Crystal  Symmetry  Case  Theory  Remark  Result  lab value
β-germanium(IV) nitride  -  neutral germanium vacancy (V_Ge), 28-atom cell  DFT-PBEsol  -  cell spin magnetic moment 4 μ_B; maximum site-projected spin moment 0.349 μ_B  -
Na₂Te (disodium telluride)  -  (110) thin film, about 8 Å thick  DFT-PBE  -  electron affinity 2.71 eV  -
BiSbSe₂Te  -  phosphorus on the selenium site (P_Se) (next to 1 Bi and 2 Sb) in a sheet, 1 in 8  RPBE+D3  -  workfunction 5.38 eV  -
HfZrO₄ (hafnium zirconate)  P2₁/m, No. 11  -  PBE0@PBE  -  calculated VBM–CBM gap 6.96 eV  -
VTaO₄  Pmn2₁, No. 31  -  DFT (LDA)  doubtful  nearest-neighbor distance averaged over all atoms 1.901 Å; b-axis lattice constant 9.245 Å; mean bond length at the Ta site for 6-fold coordination 1.985 Å  -
ZrCuSiAs  P4/nmm  (100) surface, 7.3 Å film  DFT-PBEsol  -  E_surf 1.80 J/m^2  -
Sr₂HfSnO₆  I4/m, No. 87  (1 0 0) face, 11.5 Å film  DFT-PBEsol  doubtful: it includes the strain energy of another functional's geometry  E_surf 1.33 J/m^2  -
hcp lutecium  -  (0001) face, 21.9 Å film  DFT-PBEsol  doubtful: it includes the strain energy of another functional's geometry  E_surf 1.29 J/m^2  -
WMoN2  P3m1  (11-20) surface, 8.7 Å film  DFT-r2SCAN  -  density of states N(E) averaged over approximately EF ± 0.2 eV 0.522 states/eV per atom  -
ReWS₄  Pm, No. 6  nanosheet, 1 layer  DFT (LDA)  -  density of states N(E) averaged over approximately EF ± 0.2 eV 0.491 states/eV per atom  -
auricupride (AuCu₃)  -  (1 1 1) face, 8.6 Å film  DFT-PBEsol  -  E_surf 1.39 J/m^2  -
Ti8C5  R-3m  neutral C vacancy (site 1 of 3), 26-atom cell  DFT-PBE  -  density of states N(E) averaged over approximately EF ± 0.4 eV 0.609 states/eV per atom  -
ST12 germanium  -  (0 0 1) face, 5.4 Å film, hydrogen-capped  DFT-PBEsol  doubtful: it includes the strain energy of another functional's geometry  excess energy per unit surface area vs. the bulk and free H₂ molecules 0.460 J/m^2  -
HfTaB₄  Immm, No. 71  -  PET-OMat-S (machine-learned potential)  -  cell volume per atom 9.5 Å3/atom  -
alpha-germanium monoselenide  -  nanosheet, 2 layers  rev-vdW-DF2  -  ionisation energy 4.73 eV  GeSe (orthorhombic (GeS-type, Pnma)): ionisation energy = 5.47 eV (photoemission)
GaAl3O6  R3  neutral Al-on-Ga antisite, 40-atom cell  PBE0@PBE  -  calculated largest Eg near the Fermi energy 7.581 eV; calculated ε(lowest unoccupied) − ε(highest occupied) 7.581 eV  GaAl3O6 (alloy, R-3c): band gap = 7.88 eV (film, XPS energy-loss onset)